Calculated properties

tetragonal FrNaCuPo₂ [I-4m2, no. 119]
functional: hybrid DFT (HSE06)
volume: 34.7 Å³/atom

orthorhombic PbSi₇C₂Ge₆ [Imm2, no. 44]
functional: SG4
volume: 18.1 Å³/atom

hexagonal Gd₂In [P6₃/mmc, no. 194]
functional: DFT (r2SCAN)
volume: 28.8 Å³/atom
experimental value: volume = 28.57 Å³/atom (diffraction)

SnGe3 [P-4m2]
functional: TPSS
volume: 26.7 Å³/atom

orthorhombic Ag₂S₃ [Fdd2, no. 43]
functional: PET-OMat-S (machine-learned potential)
remark: doubtful: it relaxed to a cell whose proportions differ from the given one's by over 8%
volume: 25.5 Å³/atom

tetragonal Cs₂BaCl₄ [I4/mmm, no. 139]
functional: PBEsol+D3
volume: 41.5 Å³/atom

orthorhombic MgTe [Pmmn, no. 59]
functional: PET-OMat-S (machine-learned potential)
volume: 37.2 Å³/atom
experimental value: MgTe (P63mc): volume = 32.42 Å³/atom (diffraction)

rhombohedral TlTaF₆ [R-3m, no. 166]
functional: DFT-LDA
volume: 14.9 Å³/atom

monoclinic Fe₅Rh [C2/m, no. 12]
functional: DFT (r2SCAN)
volume: 12.3 Å³/atom

rhombohedral Cd₂Zn₃Se₃Te₂ [R3m, no. 160]
functional: MACE-MPA-0+D3(BJ) (machine-learned potential)
volume: 27.4 Å³/atom

zinc-blende ZnSe [F-43m], at 1 GPa
functional: DFT-LDA
volume: 21.2 Å³/atom
experimental value: ZnSe (F-43m) at ambient pressure: volume = 22.55 Å³/atom (diffraction)

In4BiSb3 [I4mm], at 2 GPa
functional: MACE-MPA-0 (machine-learned potential)
volume: 29.0 Å³/atom